We ran r2SCAN on tetragonal TiFe2Cr (space group P4/mmm) (remark: doubtful) and found that its net moment is 0.66 μB per atom.

When rhombohedral ZnRhF6 (space group R-3) (+2.4% biaxial strain in the (0001) plane) is calculated with r2SCAN, the net moment is 0.12 μB per atom.

Experimentally, unstrained Mn2CoGa (F-43m) has a saturation moment per atom of 0.505 μB (polycrystal, SQUID magnetometry at 5 K in 5 T). When cubic Mn2CoGa (space group F-43m) (+1.6% biaxial strain in the (111) plane) is calculated with WC, the net moment is 1.78 μB per atom.

When tetragonal Co3NiTe4O4 (space group I4mm) is calculated with PBEsol, the net moment is 0.09 μB per atom.

When BaVO2 (space group R-3m) is calculated with LDA (remark: not the ground state), the net moment is 0.50 μB per atom.

We ran WC on CuGeF6 (space group P-1) and found that its net moment is 0.12 μB per atom.

We ran PBEsol+U on tetragonal Tl2MnSnSe4 (space group I-42m) (on the lattice of Tl2MnSnTe4) and found that its net moment is 0.00 μB per atom.

We ran PBEsol+U+SOC on VO2 (space group Fm-3m) and found that its net moment is 0.33 μB per atom.